Computed values

[DFT-PBE] Co (space group Fm-3m) (remark: doubtful): elastic constant C12 = 170.0 GPa; vs expt.: C12 = 160 GPa (298 K)
[rVV10] Ni: elastic constant C12 = 153.3 GPa, elastic constant C44 = 123.6 GPa, largest spin moment on one atom = 0.674 μB, Poisson's ratio (Hill average) = 0.296, longitudinal speed of sound in a polycrystal = 5.943 km/s, transverse speed of sound in a polycrystal = 3.199 km/s; vs expt.: C12 = 154.8 GPa (single crystal, 4 K, 10 MHz pulse-echo), C44 = 125 GPa (fcc), ordered moment = 0.6 μB (for Ni, reduced to saturation at 0 K), Poisson's ratio = 0.312 (polycrystal, 293 K, soft), longitudinal speed of sound = 5600 m/s (298 K), transverse speed of sound = 2.96 km/s (293 K, isotropic solid)
[DFT-PBEsol] Fe (space group Fm-3m): elastic constant C12 = 235.0 GPa, elastic constant C44 = 269.6 GPa